DFT results

Crystal	Space group	System	Theory	Remark	Result	experiment
beta-NaS	-	biaxially strained by +2% in the (0001) plane	r2SCAN meta-GGA	-	a-axis lattice constant 4.532 Å; unit cell dimension c 10.10 Å; mass density 2.036 g/cm³; average nearest-neighbor distance 2.530 Å; minimum first-shell coordination distance d_min of S 2.151 Å; maximum distance from S to its first-shell neighbors 2.151 Å	unstrained NaS (β, Li2O2 type, P63/mmc): density = 2.05 g/cm³; unstrained NaS (P63/mmc): a = 4.494, c = 10.228 Å (X-ray rotation and powder photographs)
HfZrO4	I41/a	-	DFT (PBEsol)	-	a-axis lattice constant 5.048 Å; unit cell dimension c 10.31 Å; mass density 8.438 g/cm³; average nearest-neighbor distance 2.060 Å; minimum first-shell coordination distance d_min of Hf 2.056 Å; maximum distance from Hf to its first-shell neighbors 2.056 Å	-
BrHgPSr	#25	-	DFT (PBE)	-	a-axis lattice constant 4.540 Å; length of lattice vector b 6.102 Å; unit cell dimension c 4.608 Å; mass density 5.190 g/cm³; average nearest-neighbor distance 2.801 Å; minimum first-shell coordination distance d_min of Sr 3.080 Å	-
In₂Mg₂O₅	#194	biaxially strained by -1% in the (112̄0) plane	r2SCAN meta-GGA	-	a-axis lattice constant 3.431 Å; unit cell dimension c 22.42 Å; mass density 5.151 g/cm³; average nearest-neighbor distance 2.008 Å; minimum first-shell coordination distance d_min of In 1.990 Å; maximum distance from In to its first-shell neighbors 2.250 Å	-
W2MoO9	Cmmm	+1% biaxial strain in the (001) plane	DFT (PBEsol)	-	a-axis lattice constant 7.477 Å; length of lattice vector b 12.91 Å; unit cell dimension c 3.797 Å; mass density 5.503 g/cm³; average nearest-neighbor distance 1.907 Å; minimum first-shell coordination distance d_min of W 1.899 Å	-
H₂Hf₂Pd	#139	biaxially strained by -1.5% in the (001) plane	DFT (PBE)	-	a-axis lattice constant 3.158 Å; unit cell dimension c 12.54 Å; mass density 12.37 g/cm³; average nearest-neighbor distance 2.229 Å; minimum first-shell coordination distance d_min of Hf 2.071 Å; maximum distance from Hf to its first-shell neighbors 2.071 Å	-
AuInTe₂	#187	at a pressure of 2 GPa	DFT-LDA	-	a-axis lattice constant 4.577 Å; unit cell dimension c 20.47 Å; mass density 7.606 g/cm³; average nearest-neighbor distance 2.728 Å; minimum first-shell coordination distance d_min of Au 2.642 Å; volume change -5.338 %	-
ordered In₀.₅Ga₀.₅As	#8	-	DFT (PBEsol)	-	a-axis lattice constant 15.41 Å; length of lattice vector b 4.139 Å; unit cell dimension c 9.929 Å; mass density 5.466 g/cm³; average nearest-neighbor distance 2.512 Å; lattice parameter β (conventional cell) 105.8 deg	-
cubic F₂Sr	-	-	DFT (PBEsol)	-	a-axis lattice constant 5.758 Å; mass density 4.371 g/cm³; average nearest-neighbor distance 2.493 Å	a = 5.8 Å (300 K), density = 4.28 g/cm³ (single crystal)
rock-salt TaC	Fm-3m	+1% uniaxial strain along [111]	DFT (PBE)	-	a-axis lattice constant 4.484 Å; mass density 14.22 g/cm³; average nearest-neighbor distance 2.242 Å; minimum first-shell coordination distance d_min of Ta 2.242 Å; maximum distance from Ta to its first-shell neighbors 2.242 Å; strain averaged over the two transverse directions -0.282 %	unstrained TaC (NaCl type, Fm-3m): density = 14.65 g/cm³ (X-ray); unstrained TaC (rock salt, Fm-3m): a = 4.456 Å (300 K, powder XRD)
ReS₄W	#160	at a pressure of 1.5 GPa	PBE+D3(BJ)	-	a-axis lattice constant 3.137 Å; unit cell dimension c 35.40 Å; mass density 8.228 g/cm³; average nearest-neighbor distance 2.397 Å; avg. NN distance at the W site (6 neighbors) 2.403 Å	-
Co₂Ir	#156	biaxially strained by -1% in the (0001) plane	DFT (PBE)	-	a-axis lattice constant 2.617 Å; unit cell dimension c 12.36 Å; mass density 14.04 g/cm³; average nearest-neighbor distance 2.528 Å; minimum first-shell coordination distance d_min of Co 2.458 Å; maximum distance from Co to its first-shell neighbors 2.620 Å	-
BaPbHf2O6	P4/mmm	at 5 GPa	DFT (PBEsol)	-	a-axis lattice constant 4.095 Å; unit cell dimension c 8.186 Å; mass density 9.645 g/cm³; average nearest-neighbor distance 2.212 Å; avg. NN distance at the Hf site (6 neighbors) 2.047 Å	-
CaCH₂O₃Cl	#12	-	DFT (PBEsol)	-	a-axis lattice constant 9.774 Å; length of lattice vector b 7.256 Å; unit cell dimension c 6.921 Å; mass density 2.471 g/cm³; average nearest-neighbor distance 1.412 Å; lattice parameter β (conventional cell) 131.1 deg	b = 7.38 Å (single crystal, 297 K, single-crystal X-ray diffraction, on the paper's own axes)
F₂NaO₂V	#11	-	PBE+U	-	a-axis lattice constant 6.569 Å; length of lattice vector b 3.570 Å; unit cell dimension c 7.319 Å; lattice parameter β (conventional cell) 109.6 deg	-
AsCl₂GeK	#187	at a pressure of 1.5 GPa	DFT (PBE)	-	a-axis lattice constant 4.363 Å; unit cell dimension c 8.693 Å; mass density 2.984 g/cm³; average nearest-neighbor distance 2.652 Å; minimum first-shell coordination distance d_min of As 2.519 Å; maximum distance from As to its first-shell neighbors 2.519 Å	-
GeO₄Sn₂Zn	#8	biaxially strained by +1.2% in the (100) plane	DFT (PBE)	-	a-axis lattice constant 5.486 Å; length of lattice vector b 5.524 Å; unit cell dimension c 9.541 Å; mass density 5.222 g/cm³; average nearest-neighbor distance 2.059 Å; minimum first-shell coordination distance d_min of Zn 2.068 Å	-
N₃Nb₂Ta	#38	uniaxial [010] strain of +1.5%	DFT (PBEsol)	-	a-axis lattice constant 2.857 Å; length of lattice vector b 2.975 Å; unit cell dimension c 15.15 Å; mass density 10.54 g/cm³; average nearest-neighbor distance 2.210 Å; minimum first-shell coordination distance d_min of N 2.196 Å	-
LiNiTm	#189	-	DFT (PBE)	-	a-axis lattice constant 6.924 Å; unit cell dimension c 3.823 Å	-
V2W2CN3	Pmm2	-	DFT (PBEsol)	-	a-axis lattice constant 2.750 Å; length of lattice vector b 2.819 Å; unit cell dimension c 9.669 Å; mass density 11.60 g/cm³; average nearest-neighbor distance 2.106 Å; minimum first-shell coordination distance d_min of W 2.100 Å	-
AlB2-type B₂Zr	-	-	DFT (PBE)	-	a-axis lattice constant 3.171 Å; unit cell dimension c 3.545 Å; mass density 6.071 g/cm³; average nearest-neighbor distance 2.070 Å	a = 3.169, c = 3.531 Å (C32 (AlB2 type)), density = 6.08 g/cm³
AlBi₂FeO₆	#146	uniaxial [0001] strain of -0.5%	DFT (PBEsol)	not the ground state	a-axis lattice constant 5.478 Å; unit cell dimension c 13.49 Å; mass density 8.480 g/cm³; average nearest-neighbor distance 1.997 Å; minimum first-shell coordination distance d_min of Al 1.884 Å; maximum distance from Al to its first-shell neighbors 1.970 Å	-
LaFeO3	R-3c	spins alternating (0001) planes	DFT (PBEsol)	-	a-axis lattice constant 5.506 Å; unit cell dimension c 13.56 Å; mass density 6.832 g/cm³; average nearest-neighbor distance 2.065 Å	LaFeO3 (orthorhombic perovskite, Pbnm, Pnma): density = 6.705 g/cm³ (powder, XRD Rietveld refinement)
MgSnS2	P4/nmm	-	r2SCAN+rVV10	-	a-axis lattice constant 4.903 Å; unit cell dimension c 8.638 Å; mass density 3.313 g/cm³; average nearest-neighbor distance 2.582 Å; minimum first-shell coordination distance d_min of Mg 2.453 Å; maximum distance from Mg to its first-shell neighbors 2.453 Å	-
Ga6P5As	P3m1	-	DFT (PBE)	-	a-axis lattice constant 3.907 Å; unit cell dimension c 19.33 Å; mass density 4.211 g/cm³; average nearest-neighbor distance 2.394 Å	-
PbSiC2	R3m	-3% biaxial strain in the (0001) plane	DFT (PBE)	-	a-axis lattice constant 3.316 Å; unit cell dimension c 17.21 Å; mass density 7.880 g/cm³; average nearest-neighbor distance 1.959 Å; minimum first-shell coordination distance d_min of Si 1.836 Å; maximum distance from Si to its first-shell neighbors 1.994 Å	-
ordered Ge₁.₅Si₁.₅N₄	#166	-	DFT (PBE)	-	a-axis lattice constant 5.704 Å; unit cell dimension c 13.96 Å; mass density 5.244 g/cm³; average nearest-neighbor distance 1.853 Å; minimum first-shell coordination distance d_min of N 1.791 Å; maximum distance from N to its first-shell neighbors 2.003 Å	-
InGaTe2	I222	at 4 GPa	r2SCAN meta-GGA	-	a-axis lattice constant 6.817 Å; length of lattice vector b 7.990 Å; unit cell dimension c 8.042 Å; mass density 6.668 g/cm³; average nearest-neighbor distance 2.830 Å; minimum first-shell coordination distance d_min of Ga 2.639 Å	-
Ba₃O₉Ti₂Zr	#123	-	DFT (PBEsol)	-	a-axis lattice constant 4.057 Å; unit cell dimension c 12.07 Å; mass density 6.207 g/cm³; average nearest-neighbor distance 2.156 Å; minimum first-shell coordination distance d_min of Ba 2.807 Å; maximum distance from Ba to its first-shell neighbors 2.942 Å	-
GeHfO₆Zn₂	#146	biaxially strained by +0.8% in the (0001) plane	DFT (PBEsol)	-	a-axis lattice constant 5.215 Å; unit cell dimension c 13.69 Å; mass density 7.386 g/cm³; average nearest-neighbor distance 1.957 Å; minimum first-shell coordination distance d_min of Zn 2.004 Å; maximum distance from Zn to its first-shell neighbors 2.248 Å	-
ordered Cd₀.₅Zn₀.₅Sn₂O₅	#38	biaxially strained by -2% in the (010) plane	r2SCAN meta-GGA	-	a-axis lattice constant 10.33 Å; length of lattice vector b 4.018 Å; unit cell dimension c 10.32 Å; mass density 6.299 g/cm³; average nearest-neighbor distance 2.021 Å; minimum first-shell coordination distance d_min of Cd 2.122 Å	-
ordered Hf₀.₂₅Ti₀.₇₅N	#12	-	r2SCAN meta-GGA	-	a-axis lattice constant 10.10 Å; length of lattice vector b 3.056 Å; unit cell dimension c 5.313 Å; mass density 7.778 g/cm³; average nearest-neighbor distance 2.119 Å; lattice parameter β (conventional cell) 99.87 deg	-